orthorhombic Ba2YAlS5 in Cmc21, #36 was studied in r²SCAN+rVV10, where its gap slope with pressure equals -68.9 meV/GPa, its calculated gap slope with log volume equals 3.19 eV, its calculated least direct gap slope with log volume equals 1.62 eV and its hydrostatic bulk modulus equals 46.3 GPa.
monoclinic magnesium iodate in P21, #4 was studied in DFT-r2SCAN, where its gap slope with pressure equals -48.2 meV/GPa, its calculated gap slope with log volume equals 1.26 eV, its calculated least direct gap slope with log volume equals 0.73 eV and its hydrostatic bulk modulus equals 26.2 GPa. Experimentally, it has a bulk modulus of 22.2 GPa (powder, high-pressure XRD).